Computed values

AgSbO3 (space group Fd-3m) by BEEF-vdW -> calculated E_g 0.18 eV; vs lab value: optical gap 2.3 eV (at room temperature, by spectroscopic ellipsometry, on a polished pressed pellet)
monoclinic gallium telluride (space group No. 12) by HSE06, corrected for spin-orbit coupling -> ΔH_f -0.46 eV per atom; vs lab value: formation enthalpy -78 kJ/mol (298 K, calorimetry)
hexagonal Y5Sn3 (space group No. 193) by vdW-DF2 -> net magnetization 0.00 μB/atom
hexagonal Re2C (space group No. 194) by revTPSS -> ΔH_f -0.10 eV per atom